Computed values

Formula  Symmetry  System  Method  Result
LiSr3RuO6  R-3c  -  HSE06 hybrid DFT  calculated minimum vertical gap between the valence and conduction bands 2.93 eV; calculated E_gap with SO coupling 2.85 eV
(3 2 1)-oriented A15 Nb3Pt surface  Pm-3n  -  r2SCAN meta-GGA  workfunction 3.9 eV
scheelite-type HfSiO4  I41/a  -  derived from HSE06, and from the study of self-trapping (r2SCAN, with the carrier's self-interaction removed), with any spin-orbit correction  calculated band gap (including any spin-orbit correction) minus the self-trapped electron level depth 5.09 eV
Cd2SiTe4  I-42m  -  r2SCAN meta-GGA  ΔHf -0.4 eV atom⁻¹
RbInO  C2/m  -  optB86b-vdW  calculated band gap 0.7 eV
Hf4C3N  R-3m  -  r2SCAN meta-GGA  bulk modulus 252 GPa
MgZn2Se3  Cc  -  a hybrid's calculation of manganese's light (HSE06 ΔSCF on r2SCAN+U's structure, scaled to measurement)  Mn²⁺ emission energy 2.175 eV
Zr3Ti2Si3  P6_3/mcm  wavelength: 633, thickness: 10  r2SCAN meta-GGA  lowest principal plasma energy 2.09 eV; ratio of the second-largest to the largest principal plasma energy 1; reflectivity R(λ = 633 nm) 55 %; −ε1/ε2 at 633 nm 0.00; CIELAB lightness 78; CIELAB a* -2
InGeSe3  P-31m  iron interstitial  the study of a defect (r2SCAN+rVV10, against HSE06's band edges)  ΔEf of the defect at midgap under optimal growth conditions for its formation 0.44 eV; midgap interstitial formation energy E_form relative to the elemental phase 0.28 eV
Sr2NbO3N  Cmcm  -  r2SCAN meta-GGA  atomic volume 15 Å³ per atom
CaCuF4  I4/mcm  -  r2SCAN meta-GGA  mass density 3.99 g/cm^3; formation energy with respect to competing phases -14 meV atom⁻¹; E_coh per atom 4.64 eV atom⁻¹
Na2LiCl3  P-3m1  -  r2SCAN meta-GGA  ΔHf -2.1 eV atom⁻¹
MgCd2ZnTe4  I-4  -  the study of doping limits (r2SCAN+rVV10, against HSE06's band edges)  upper limit of the Fermi level under n-type doping, measured down from the CBM 0.104 eV; p-type doping limit relative to the valence band maximum -0.04 eV
TiNb3Sn2C2  P3m1  -  r2SCAN meta-GGA  bulk modulus 151 GPa
(0 0 1)-oriented Ce3Ta2N6 surface  I4/mmm  slab: large  r2SCAN meta-GGA  r²SCAN ΔE_ads(F) -2.624 eV
(1 0 0)-oriented CoTaTe3 surface  P2_1/m  -  r2SCAN+rVV10  workfunction 4.8 eV
A15 Nb3Os  Pm-3n  (211) surface  r2SCAN meta-GGA  workfunction 4.0 eV
(0 1 1)-oriented Ta3Ru4Cu surface  Pmmm  -  r2SCAN meta-GGA  surface energy per unit area 2.7 J/m^2
trirutile magnesium bismuthate  -  -  r2SCAN+rVV10  mass density 7.88 g/cm^3; E_coh per atom 4.12 eV atom⁻¹
KLiSi2O5  P2_1  -  G₀W₀@r2SCAN  calculated Eg (G0W0) 8.52 eV
Tb2Ni2Al  Cmmm  (131) surface, no spin  r2SCAN meta-GGA  workfunction 3.5 eV
Mn4FeCo3  Immm  -  r2SCAN meta-GGA  mass density 7.76 g/cm^3; formation energy with respect to competing phases 58 meV atom⁻¹; E_coh per atom 4.14 eV atom⁻¹; DOS at EF 0.25 per eV per atom
Sr2AlWO6  Fm-3m  neutral O vacancy, O-rich  r2SCAN meta-GGA  E_form 6.2 eV
(02-21)-oriented NbNi15Si24 surface  P3m1  non-spin-polarized  r2SCAN meta-GGA  surface energy per unit area 1.6 J/m^2